zincblende magnesium telluride by mBJ → calculated E_gap 3.47 eV; vs expt.: band gap = 3.6 eV
trigonal Ir2Ni [P-3m1, no. 164], +2% uniaxial strain along [11-20], other dimensions held by DFT-HSE06 → calculated E_gap 0.00 eV
trigonal Sn3S2Se4 [P-3m1, no. 164] by HSE12s → calculated E_gap 1.42 eV
InAlGaAs2P [Cm] by DFT-HSE06 → calculated E_gap 1.22 eV
orthorhombic CsAuZnSe2 [Cmme, no. 67], +1.12% shear strain between [001] and [100] by DFT-HSE06 → calculated E_gap 2.72 eV
orthorhombic ordered Cd0.5Zn0.5S0.5Se0.5 [Pmm2, no. 25] by DFT-HSE06 → calculated E_gap 2.02 eV; vs expt.: Cd0.5Zn0.5S0.5Se0.5 (wurtzite, P63mc): band gap = 2.45 eV (film, 300 K, optical transmission)
rhombohedral ordered In0.75Ga0.25As0.25Sb0.75 [R3m, no. 160] by DFT-r2SCAN → calculated E_gap 0.00 eV
rhombohedral ordered Sn1.5Ge0.5CPb [R3m, no. 160] by DFT-r2SCAN → calculated E_gap 0.00 eV
tetragonal ZrTi2CuIn2 [I4/mmm, no. 139] by DFT-HSE06 → calculated E_gap 0.00 eV
TaVCu6Zn4 [I4/mmm], +3.6% shear strain between [110] and [001] by HISS (remark: doubtful: it relaxed to a cell whose proportions differ from the given one's by over 8%) → calculated E_gap 0.00 eV
monoclinic BaSbAsBi [Cm, no. 8] by r2SCAN+D3(BJ)-ATM (remark: doubtful: the gap is so narrow that the bands may be crossed or inverted) → calculated E_gap 0.08 eV
Al2CO [R-3m], +2.25% biaxial strain in the (10-10) plane, other dimensions held by DFT-HSE06 → calculated E_gap 1.46 eV
YBiO2F2 [P-4m2] by DFT-HSE06 → calculated E_gap 3.28 eV
cubic CuNiSb [F-43m, no. 216] by DFT-PBEsol → calculated E_gap 0.00 eV
Sc2ZrS4 [Cmmm] by DFT-HSE06 → calculated E_gap 0.00 eV
ramsdellite titania, at 10 GPa by r2SCAN+rVV10 → calculated E_gap 2.98 eV; vs expt.: TiO2 (anatase, I41/amd) at ambient pressure: band gap = 3.2 eV